First-principles data

Calculations on silver lanthanum molybdate (I-4, no. 82) (external pressure of 15 GPa) with DFT (r2SCAN) yield a lowest Γ-point phonon frequency excluding acoustic modes (imaginary reported as negative) of 76.01 1/cm, a mean clamped-ion dielectric constant of 5.311, a long-wavelength index of refraction (isotropic average) of 2.305 and an optical anisotropy Δn (ne − no) of -0.064.
With DFT-PBEsol, we obtain for cadmium orthogermanate (C2/m, no. 12) an atomic volume of 11.7 Å³/atom. As measured, Cd2GeO4 (Pnma) has a volume of 13.54 Å³/atom (diffraction).
With DFT (r2SCAN), we obtain for Au2 Cd1 Se4 Sn1 (I-42m, no. 121) a lowest Γ-point phonon frequency excluding acoustic modes (imaginary reported as negative) of -28.67 1/cm.
With DFT-PBEsol, we obtain for B1 Cu1 Ti1 (P-3m1, no. 164) a DOS near EF (about ±0.2 eV) of 0.468 states/eV per atom, a Hill-averaged shear modulus GH of 83.99 GPa, a polycrystalline Young's modulus (Hill) of 215.2 GPa, a C11 of 327.5 GPa, a C12 of 77.56 GPa and a C13 of 104.0 GPa.
Calculations on Mo2TiS3Se3 (R3) with rVV10 yield a calculated Eg of 0.00 eV.
With SevenNet-l3i5 (machine-learned potential), we obtain for NaMnCl3 (R-3) (+3% biaxial strain in the (11-20) plane) a lowest Γ-point phonon frequency excluding acoustic modes (imaginary reported as negative) of 72.82 1/cm.
Calculations on Cs5CuAs2 (R-3m) with DFT-PBEsol yield a Debye temperature (elastic) of 114.1 K.
Calculations on NaLiHgF6 (P312) with DFT (r2SCAN) yield an atomic volume of 13.2 Å³/atom.
Calculations on Cu1 Hf1 Pd1 Sn1 (F-43m, no. 216) with DFT (r2SCAN) yield an enthalpy of formation of -0.42 eV/atom.
With PET-OMAD-S (machine-learned potential), we obtain for Ag1 Pd1 Pt3 Sr1 (R3m, no. 160) an enthalpy of formation of -0.40 eV/atom.
Calculations on NaRhSe2 (R-3m) with hybrid DFT (HSE06) yield a calculated Eg of 1.64 eV.
Calculations on S1 Se3 Zn4 (P3m1, no. 156) (external pressure of 4.5 GPa) with Stillinger-Weber (force field) (remark: without LO-TO splitting) yield a highest-frequency Γ mode without LO–TO splitting of 462 1/cm.
Calculations on Zr4Si3Ge (Pm) with PET-MAD-S 1.6 (machine-learned potential) yield a polycrystalline shear wave velocity of 3.709 km s⁻¹ and a Debye temperature (elastic) of 466.8 K.
With r2SCAN+SOC, we obtain for C4 Ta3 W1 (Amm2, no. 38) a DOS near EF (about ±0.2 eV) of 0.434 states/eV per atom.
With SevenNet-0 (machine-learned potential), we obtain for Co1 Cu2 Ni3 Sn2 (Fmmm, no. 69) (external pressure of 6 GPa) a lowest Γ-point phonon frequency excluding acoustic modes (imaginary reported as negative) of 46.54 1/cm.
Calculations on Ca1 Fe1 O1 Se1 (P21, no. 4) with PET-OMat-S+D3(BJ) (machine-learned potential) (remark: doubtful) yield an atomic volume of 18.1 Å³/atom.
With rVV10, we obtain for Ag1 Au1 Br2 Cl2 (P-1, no. 2) (-4.5% (001) biaxial strain, out-of-plane dimension fixed) (remark: doubtful: the gap is so narrow that the bands may be crossed or inverted) a calculated Eg of 0.09 eV.
With DFT-PBEsol, we obtain for Co3 Ge2 Zn1 (P6/mmm, no. 191) a DOS near EF (about ±0.2 eV) of 0.864 states/eV per atom, a spin polarization near the Fermi level of -51.09 %, a Hill-averaged shear modulus GH of 81.15 GPa, a polycrystalline Young's modulus (Hill) of 209.7 GPa, a C11 of 261.8 GPa and a C12 of 129.2 GPa.
With rMS-RPBEl, we obtain for NbIr2 (I4/mmm) a DOS near EF (about ±0.2 eV) of 1.329 states/eV per atom and an average Fermi velocity of 3.124 10⁵ m/s.
Calculations on F1 H2 Mg1 Rb1 (P4/mmm, no. 123) (+2.25% strain along [110], no Poisson relaxation) with SOGGA11 (remark: without LO-TO splitting) yield a highest-frequency Γ mode without LO–TO splitting of 804 1/cm.
With DFT-PBEsol, we obtain for Cu2 Hf1 Se5 Sr2 (C2/m, no. 12) a bulk elastic modulus of 53 GPa.
With MS-PBEl, we obtain for Al3 Mo2 (C2/m, no. 12) an enthalpy of formation of -0.18 eV/atom.
Calculations on Ca2 Mg1 Zn3 (R-3m, no. 166) with BLYP yield an enthalpy of formation of -0.30 eV/atom.
With DFT-PBEsol, we obtain for N3 Ti2 Y1 (I4/mmm, no. 139) (external pressure of 4.5 GPa) (remark: without LO-TO splitting) a highest-frequency Γ mode without LO–TO splitting of 621 1/cm.
Calculations on In1 O12 Sc7 (Pm, no. 6) with vdW-DF2 (remark: doubtful: the cell and its end members may not have kept one structure) yield an E_mix (ref. Sc2O3 and In2O3, both Pnma) of 9.569 meV/atom.
Calculations on TiNiSi2 (Pmn21) with optB86b-vdW (remark: doubtful: it includes the strain energy of another functional's geometry) yield an enthalpy of formation of -0.54 eV/atom.
Calculations on Cu1 Si1 (Immm, no. 71) with DFT (r2SCAN) yield a DOS near EF (about ±0.2 eV) of 0.242 states/eV per atom and an average Fermi velocity of 8.616 10⁵ m/s.
With DFT-PBEsol, we obtain for S1 Sc4 Se3 Te2 (C2, no. 5) a CBM effective mass of 0.43 mₑ.
Calculations on Nb3Te2 (I4/mmm) (-1% biaxial strain in the (001) plane) with r2SCAN+D3(BJ) (remark: without LO-TO splitting) yield a highest-frequency Γ mode without LO–TO splitting of 269 1/cm.
Calculations on PdMg5 (P-62m) with BEEF-vdW yield an atomic volume of 20.0 Å³/atom.
Calculations on Ti2Ta2Ru (I4/mmm) with DFT-PBEsol (remark: without LO-TO splitting) yield a highest-frequency Γ mode without LO–TO splitting of 311 1/cm.
Calculations on Be2 Cu1 In1 Te4 (I-42m, no. 121) with PET-OMat-S (machine-learned potential) yield a bulk elastic modulus of 49 GPa.